First-principles data

At the PBE+D2 level, a 2D form of tetragonal FeTe (1 layer) shows a net moment of 1.08 μB/atom. According to r²SCAN, rhombohedral NaCrSe2 (R-3m, no. 166) has a net moment of 0.75 μB/atom. In experiments on it, the saturation moment per atom is 0.75 μB (single crystal, in a saturating field, 2 K, SQUID magnetometry). According to GGA-PBEsol, the (10-10) facet of NiAs-type MnSb (7.1 Å film) has a net moment of 1.73 μB/atom. At the GGA-PBE level, the (111) facet of L12 MnNi3 (Pm-3m, no. 221) (8.1 Å film) shows a net moment of 1.30 μB/atom. At the DFT-LDA level, tetragonal CoPdGe (P4/nmm, no. 129) shows a net moment of 0.12 μB/atom. According to GGA-PBE, the (100) surface of ZrTiCoSi2 (I-4m2) (7.6 Å film) has a net moment of 0.15 μB/atom. According to GGA-PBEsol, the (10-10) surface of FeSb (P63/mmc) (13.7 Å film) has a net moment of 0.72 μB/atom. According to r²SCAN, the (110) facet of tetragonal Al2MnCu (P4/mmm, no. 123) (7.9 Å film) has a net moment of 0.75 μB/atom.